Simulation summary

With r²SCAN, we obtain for Fe3YBaO7 [P312] a formation energy of -2.41 eV/atom.
With HSEsol, we obtain for SnBaCs2I6 [P4/mmm] a volume of 53.0 Å³/atom.
With GGA-PBE, we obtain for Rb2CoCrO4 [I-4] a density of 4.32 g/cm³, an energy above competing phases of 245 meV/atom, a cohesive energy of 4.44 eV/atom and a states at Fermi level of 0.19 per eV per atom.
With LAK, we obtain for barium disilicide [Pnma] a formation energy of -0.22 eV/atom.
Calculations on LuO(OH) [Pmn21] with r2SCAN+D4 yield a formation energy of -2.85 eV/atom.
Calculations on Cd2PdRhH2 [P4/mmm] with r²SCAN yield a shear modulus of 33 GPa and a Young's modulus of 90 GPa.
With r²SCAN, we obtain for chromium(II) selenide [P42/mmc] a formation energy of -0.57 eV/atom.
With HSE, we obtain for TlIF6 [R3] a calculated least direct gap of 5.61 eV.
With r²SCAN, we obtain for YCaLiF6 [P3] a formation energy of -4.09 eV/atom.
Calculations on CrNdS3 [Pnma] with r2SCAN linear response yield a Curie-Weiss temperature by linear response of -20 K and a magnon speed by linear response of 11.8 km/s.
When RbGeCl3 (P21/m) is measured, the optical gap is 3.9 eV (powder, UV-visible absorption edge). Calculations on rubidium germanium chloride [P21/m] with HSEsol yield a calculated least direct gap of 4.52 eV, a density of 2.89 g/cm³ and an energy above competing phases of -30 meV/atom.
Calculations on Ru3Cr3SiP2 [P-62m] with GGA-PBE yield a largest atomic moment of 2.42 μB, a magnetisation of 0.00 T, a size of the spin polarisation at Fermi level of 0.0 % and a lead of parallel spins over the best other order of -95.3 meV per magnetic atom.
Calculations on NaAgP2S6 [F222] with HSE yield a volume of 30.2 Å³/atom.
Calculations on La2O2Se [Amm2] with GGA-PBE yield a density of 5.81 g/cm³ and a cohesive energy of 6.54 eV/atom.
Calculations on TlHgCl3 [Pnma] with r²SCAN yield a volume of 28.5 Å³/atom.
With r2SCAN+rVV10, we obtain for ThInBaCsTe5 [Cmc21] a net magnetic moment of 0.00 μB/atom.